DFT results

GeN3Cl (space group P2_1/m) by r2SCAN (remark: doubtful: it relaxed to a cell whose proportions differ from the given one's by over 8%) => computed VBM–CBM gap 3.37 eV
HfSnSe2Te2 (space group C2/m), -1% biaxial strain in the (100) plane by rVV10 => computed VBM–CBM gap 0.00 eV
InGa3BSb5 (space group R3m) by r2SCAN => computed VBM–CBM gap 0.00 eV
Ti4AuInN2 (space group P-6m2) by HSE06 => computed VBM–CBM gap 0.00 eV
HfTaNbC2 (space group Imm2) by HSE06 => computed VBM–CBM gap 0.00 eV
Ti2NbSb (space group P4/mmm) by HSE06 => computed VBM–CBM gap 0.00 eV
ZnAl2O4 spinel, -2.25% uniaxial strain along [110] by WC => computed VBM–CBM gap 4.02 eV
B2AlP2As (space group I-4m2) by RS-DDH => computed VBM–CBM gap 1.22 eV
BaSrPtO3 (space group C2/m) by HSE06 => computed VBM–CBM gap 2.12 eV
γ'-MoC, at 8 GPa by HSE06 => computed VBM–CBM gap 0.00 eV; vs experimental value: MoC (phase not stated) at ambient pressure: band gap = 0 eV (a metal, no gap)
LaCu4 (space group I4/mmm) by HSE06 => computed VBM–CBM gap 0.00 eV
Li2AgBiI6 (space group R3) by DD-RSH-CAM+SOC => computed VBM–CBM gap 2.84 eV
SrGeAs2O8 (space group C2/m), on the lattice of SrGeP2O8 by HSE06 => computed VBM–CBM gap 5.37 eV
WRh2Al (space group I4/mmm), on the lattice of TaRh2Al by HSE06 => computed VBM–CBM gap 0.00 eV
LiZnPO4 (space group I-4) by DD-r2SCANH => computed VBM–CBM gap 8.67 eV
BaAl2O4 (space group Ama2) by AM05 => computed VBM–CBM gap 4.10 eV; vs experimental value: BaAl2O4 (P63): optical gap = 6.5 eV (roughly, at 10 K, by ultraviolet excitation spectroscopy, on a powder)
Al2O3 (space group P6_3/mmc), at 12 GPa by DD-r2SCANH => computed VBM–CBM gap 8.54 eV; vs experimental value: Al2O3 (phase not stated) at ambient pressure: band gap = 8.8 eV (approximate)
r-BN by HSE06 => computed VBM–CBM gap 5.37 eV; vs experimental value: optical gap = 5.95 eV (3-layer polytype, 8 K, micro-photoluminescence)
KMgCuS2 (space group P2/c), at 1.5 GPa by HSE06 => computed VBM–CBM gap 3.60 eV
Cs2S (space group Fm-3m) by WC => computed VBM–CBM gap 2.11 eV
SrAuZn2Ga (space group Imm2) by OFR2 => computed VBM–CBM gap 0.00 eV
VMoCu2Al2 (space group P4mm) by vdW-DF-cx => computed VBM–CBM gap 0.00 eV
B3As2Bi (space group P3m1), on the lattice of B3As2Sb by r2SCAN => computed VBM–CBM gap 0.32 eV
AuBO2 (space group C2/m), on the lattice of AgBO2 by HSE06 => computed VBM–CBM gap 2.47 eV